Simulation summary

Within PBEsol, tetragonal ordered Hg₀.₅Cd₀.₂₅Zn₀.₂₅Te (space group I4̄) is found to have an enthalpy of formation of -0.26 eV/atom.
SnAu2Sb (space group Pm) was studied in PBEsol (remark: without LO-TO splitting), where its highest optical phonon frequency at Γ equals 138 cm-1.
tetragonal Hf₄PbSiAs₆ (space group I4̄2m) was studied in HSE06, where its enthalpy of formation equals -0.66 eV/atom.
Within HSE06, BaMgBiH (space group P4/nmm) is found to have an electron effective mass m* of 0.32 m₀.
tetragonal SrAuSi (space group I4̄m2) was studied in HSE06, where its enthalpy of formation equals -0.57 eV/atom.
orthorhombic ZrV₂C (space group Cmcm) was studied in PBEsol, where its bulk elastic modulus equals 207 GPa.
Within r2SCAN+rVV10, rhombohedral GeSb₂Te₄ (GST-124) (space group R3m) (remark: without LO-TO splitting) is found to have a highest optical phonon frequency at Γ of 186 cm-1. Measurements on GeSb2Te4 (alloy, R-3m) find a highest zone-centre phonon of 172.5 cm⁻¹ (film, Raman scattering at 633 nm).
Within vdW-DF2, hexagonal BaAuCu (space group P6̄m2) is found to have a lowest zone-centre optic mode frequency (negative when imaginary) of 54.17 cm-1.
monoclinic Y₅Pb₂O₁₂ (space group C2/m) (at the lattice parameters of Y₅Ge₂O₁₂) was studied in PBEsol (remark: without LO-TO splitting), where its highest optical phonon frequency at Γ equals 724 cm-1.
monoclinic K₂AsBr₅ (space group C2) was studied in r²SCAN (remark: without LO-TO splitting), where its highest optical phonon frequency at Γ equals 238 cm-1.
cubic Mg₄Te₃O (space group P4̄3m) was studied in rVV10, where its mean atomic volume equals 26.9 Å³/atom.
Nb4Cu3 (space group P6/mmm) was studied in PBEsol, where its electronic density of states near the Fermi level (within about 0.2 eV) equals 0.912 states/eV per atom, its Hill-averaged shear modulus GH equals 74.82 GPa, its Young's modulus E in the Hill approximation equals 198.1 GPa, its single-crystal elastic constant C11 equals 284.2 GPa, its single-crystal elastic constant C12 equals 167.6 GPa and its single-crystal elastic constant C13 equals 102.7 GPa.
Within MACE-MPA-0 (machine-learned potential), tetragonal Rh₄Co (space group I4/m) is found to have a bulk elastic modulus of 266 GPa.
Within PBEsol, KLaPbF6 (space group P3) is found to have a mean atomic volume of 15.3 Å³/atom.
Within HSE06, rhombohedral BaTa₂As₂O₁₁ (space group R3̄m) is found to have a lattice constant a of 5.451 Å, a c-axis lattice parameter of 29.17 Å, a ρ_calc of 5.476 g/cc and a nearest-neighbor distance averaged over all atoms of 1.817 Å.
cubic Rb₂KIrO₆ (space group Fm3̄m) was studied in SevenNet-0 (machine-learned potential) (remark: without LO-TO splitting), where its highest optical phonon frequency at Γ equals 713 cm-1.